Computed values

HSE06 hybrid DFT gives monoclinic Rb2LaBiS4 [P2/m, No. 10] (at 1 GPa) a calculated direct gap Eg,dir of 2.935 eV and a hole effective mass (harmonic mean over directions) of 0.654 m₀. HSE06 hybrid DFT gives orthorhombic copper indium telluride (CuInTe2) [Pmn21, No. 31] a calculated direct gap Eg,dir of 0.337 eV. In experiments on CuInTe2 (I-42d), the band gap is 1.06 eV. TPSS predicts that rhombohedral Y2ScAlO6 [R-3, No. 148] (+1.6% uniaxial strain along [0001]) has a calculated direct gap Eg,dir of 4.758 eV. HISS gives hexagonal zinc selenide (-2.25% uniaxial strain along [1-100], other dimensions held) a calculated direct gap Eg,dir of 2.925 eV, a hole effective mass (harmonic mean over directions) of 0.382 m₀, an elastic strain energy of 4.096 meV/atom and a uniaxial stress σ (positive in tension) of -2.603 GPa. When unstrained ZnSe (wurtzite, P63mc) is measured, the band gap is 2.8 eV (0 K, direct). When unstrained ZnSe (zincblende, F-43m) is measured, the hole mass is 0.6 m_e (300 K).